Calculations on a (001)-oriented surface of orthorhombic cerium monosilicide [Pnma] (slab thickness = 5.9 Å) with DFT-PBE yield a calculated VBM–CBM gap of 0.00 eV. When bulk CeSi (FeB type, Pnma) is measured, the band gap is 0 eV (a metal, no gap).
Calculations on a (100)-oriented surface of monoclinic silica [P21] (slab thickness = 13.1 Å) with PBE0@PBE yield a calculated VBM–CBM gap of 4.23 eV. Experiment gives bulk SiO2 (phase not stated) a band gap of 9.0 eV (300 K).
Calculations on the (010) surface of MgSnO2 [P21/m] (3.5 Å film) with AM05 yield a calculated VBM–CBM gap of 1.72 eV.
Calculations on a (111)-oriented surface of cubic diamond (carbon) (22.7 Å slab, dangling bonds saturated with H) with DFT-PBE yield a calculated VBM–CBM gap of 2.58 eV. In experiments on bulk C (diamond, Fd-3m), the band gap is 5.33 eV (indirect).
Calculations on a sheet of As2Se3 [R-3m] (3 layers) with r2SCAN+rVV10 yield a calculated VBM–CBM gap of 0.54 eV. Experiment gives bulk As2Se3 (amorphous) an optical gap of 1.7 eV (optical absorption edge).
With DFT-r2SCAN, we obtain for zinc-blende boron phosphide a calculated VBM–CBM gap of 1.40 eV. In the lab, it shows a band gap of 2.0 eV (300 K).
Calculations on a (111)-oriented surface of cubic Mn-Co compound MnCo3 [Pm-3m] (slab thickness = 7.9 Å) with vdW-DF-C09 (remark: doubtful) yield a calculated VBM–CBM gap of 0.00 eV.
Calculations on a (010)-oriented surface of monoclinic AlGa3As3Sb [Cm] (slab thickness = 6.1 Å) with HSE06@PBE yield a calculated VBM–CBM gap of 0.64 eV.
Calculations on Sn2GeSi [C2/m] with PBE+D3 yield a calculated VBM–CBM gap of 0.00 eV.
With DFT-HSE06, we obtain for a nanosheet of SiGe3H a calculated VBM–CBM gap of 1.06 eV.
With GW (G0W0@PBE), we obtain for orthorhombic AlBPN [I212121] a calculated VBM–CBM gap of 1.31 eV.
Calculations on a (10-10)-oriented surface of trigonal copper indium aluminum oxide Cu2InAlO4 [P-3m1] (slab thickness = 13.3 Å) with DFT-HSE06 yield a calculated VBM–CBM gap of 1.65 eV.
Calculations on a (11-20)-oriented surface of rhombohedral K-Pt-Pd compound K4PtPd [R-3m] (slab thickness = 10.7 Å) with HSE06@PBE yield a calculated VBM–CBM gap of 1.21 eV.
Calculations on a sheet of Hf2ZrSn3Se12 with DFT-PBEsol yield a calculated VBM–CBM gap of 0.00 eV.
Calculations on a (001) thin film of lithium nitride hydride (~10 Å thick, outermost Li replaced by Ag) with WC yield a calculated VBM–CBM gap of 1.11 eV.
With DFT-PBE, we obtain for tetragonal barium aluminum niobate [P4/mmm] a calculated VBM–CBM gap of 0.36 eV.
Calculations on CuAlTi2O6 [R3] with DFT-HSE06 yield a calculated VBM–CBM gap of 2.22 eV.
With DFT-PBE, we obtain for HfSiO4 [Pmn21] a calculated VBM–CBM gap of 3.01 eV. In experiments on HfSiO4 (amorphous), the band gap is 6.0 eV.
Calculations on GaBP2 [R3m] with GLLB-SC yield a calculated VBM–CBM gap of 0.80 eV.
Calculations on the (001) surface of Ti2NbN3 [Immm] (13.6 Å film) with DFT-PBE yield a calculated VBM–CBM gap of 0.00 eV.
With DFT-PBE, we obtain for V4Sn3GeH4 [P-6m2] a calculated VBM–CBM gap of 0.00 eV.
With WC, we obtain for a (001) thin film of cobalt (~12 Å thick, outermost Co replaced by Fe) a calculated VBM–CBM gap of 0.00 eV.
Calculations on a (100)-oriented surface of tetragonal indium gallium aluminum nitride InGaAl2N4 [I-4] (slab thickness = 6.9 Å) with DFT-PBE yield a calculated VBM–CBM gap of 0.21 eV.
Calculations on a nanosheet of Sn2GeSe6 with HSE06+D3(BJ) yield a calculated VBM–CBM gap of 1.02 eV.
Calculations on monoclinic H4MnO2Cl2 [C2/m] with DFT-HSE06 yield a calculated VBM–CBM gap of 5.00 eV.
Calculations on a nanosheet of monoclinic hafnium zirconium tin sulfide HfZrSn2S8 [Pm] (number of layers: 1) with r2SCAN+D3(BJ) yield a calculated VBM–CBM gap of 1.67 eV.
With HSE06@PBE, we obtain for the (0001) surface of beta-Ge3N4 [P63/m] (4.7 Å film) a calculated VBM–CBM gap of 1.34 eV.
With DFT-PBEsol, we obtain for a (010)-oriented surface of orthorhombic Ga3AsBi2 [Imm2] (slab thickness = 13.0 Å) a calculated VBM–CBM gap of 0.00 eV.
With DFT-PBEsol, we obtain for GaCsS2-mC16 [C2/c] a calculated VBM–CBM gap of 3.10 eV.
Calculations on the (11-20) surface of Al2PAs [R3m] (3.9 Å film) with DFT-PBEsol yield a calculated VBM–CBM gap of 2.05 eV.
With DFT (LDA), we obtain for antipolar orthorhombic zirconia a calculated VBM–CBM gap of 3.51 eV. Experiment gives ZrO2 (phase not stated) a band gap of 6.0 eV (298 K).
With PBE+D3(BJ), we obtain for a (110)-oriented surface of cubic barium silver antimonide Ba2AgSb [Fm-3m] (slab thickness = 14.8 Å) a calculated VBM–CBM gap of 0.21 eV.